First-principles data

Ho2Te5O13 in P-1 was studied in r²SCAN+rVV10, where its bulk modulus equals 49 GPa.
Within optB86b-vdW, rhombohedral Bi$_2$Ge$_3$Te$_6$ in R3m is found to have a volume of 30.5 Å³ per atom. As measured, it has a volume of 28.37 Å³/atom (diffraction).
Within r2SCAN, CuCr3TeS4 in Pna21 (remark: the magnetic order is undecided) is found to have a net moment of 0.67 μB per atom.
Within r²SCAN+U+rVV10, triclinic InCoF$_7$ in P1 is found to have a largest atomic moment of 3.15 μB, a magnetisation of 0.00 T and a lead of parallel spins over the best other order of -30 meV per magnetic atom.
tetragonal PtY$_2$P$_2$S in P4/nmm was studied in r²SCAN+rVV10, where its energy of formation equals -1.40 eV per atom.
Within r2SCAN, monoclinic RuInO$_4$ in P2$_1$/c is found to have a bulk modulus of 200 GPa.
Within r2SCAN, trigonal GaCoGe$_2$ in P$\bar{3}$m1 is found to have an energy of formation of -0.06 eV per atom.
monoclinic ReNbBiO$_6$ in Pc was studied in HSE06, where its energy of formation equals -1.78 eV per atom.
Within r2SCAN, Ba3BiSnO4 in P-1 is found to have a calculated band gap of 0.96 eV.
tetragonal WSnO$_5$ in P4/nmm was studied in r²SCAN+rVV10, where its energy of formation equals -1.96 eV per atom.
Within HSE06, with r²SCAN's spin-orbit correction, tetragonal Zn$_2$SeS in I$\bar{4}$2d (light: 405, lifetime: 1, gap: HSE06, bands: semilocal) is found to have a calculated band gap in the cell of 2.83 eV.
Ba3Cu2Ga in C2/m was studied in r2SCAN, where its volume equals 37.9 Å³ per atom.